[SCAN] Co4N (space group Pm-3m): average volume per atom = 10.2 Å^3/atom
[DFT-PBEsol] NaCaTlSn (space group F-43m): average volume per atom = 26.9 Å^3/atom
[PET-MAD-S 1.6 (machine-learned potential)] ordered Mo0.5W0.5Pt2 (space group C2/m, #12), +1.6% equibiaxial strain in (100): average volume per atom = 15.5 Å^3/atom
[PBEsol+D3] ordered ZnSe0.2Te0.8 (space group I-4, #82): average volume per atom = 26.8 Å^3/atom
[MACE-MPA-0 (machine-learned potential)] NaAgMnTe2 (space group Cm, #8), 1 GPa: average volume per atom = 27.5 Å^3/atom
[DFT-r2SCAN] Ba2MnO3 (space group P-3m1, #164): average volume per atom = 17.2 Å^3/atom; vs experiment: Ba2MnO3 (Cc): volume = 17.88 Å³/atom (diffraction)
[SevenNet-l3i5+D3(BJ) (machine-learned potential)] Rb2LaInO4 (space group P2/m, #10): average volume per atom = 17.6 Å^3/atom
[DFT-r2SCAN] Nb2GeAs3 (space group P-4m2, #115): average volume per atom = 17.4 Å^3/atom
[rev-vdW-DF2] HfZrMoTe6 (space group P3m1): average volume per atom = 27.7 Å^3/atom
[DFT-r2SCAN] Hf7AlC2N2 (space group Pmm2, #25), -1.5% equibiaxial strain in (001): average volume per atom = 14.9 Å^3/atom
[PET-OMat-S (machine-learned potential)] Cd4Hf3SnO12 (space group P-1, #2): average volume per atom = 12.7 Å^3/atom
[MACE-MPA-0 (machine-learned potential)] Sc2Ge2O7 (space group C2/c, #15): average volume per atom = 12.8 Å^3/atom